Within LDA, B1 CdS is found to have a modulus of rigidity (Hill average) of 39.47 GPa, a Hill Young's modulus E<sub>H</sub> of 102.7 GPa, a Poisson's ratio from the Hill-averaged bulk and shear moduli of 0.300, a speed of sound (longitudinal, polycrystalline) of 4.742 km/s, a shear sound speed (polycrystalline) of 2.533 km/s and a θ<sub>D</sub> from elastic constants of 313.0 K. As measured, CdS (P63mc) has a Young's modulus of 45 GPa, a Poisson's ratio of 0.364 (isotropic average of measured elastic constants) and a transverse speed of sound of 1.79 km/s. As measured, CdS (hexagonal, P63mc) has a shear modulus of 15 GPa (polycrystal, 293 K). As measured, CdS (wurtzite, P63mc) has a longitudinal speed of sound of 4.24 km/s and a Debye temperature of 219 K (0 K).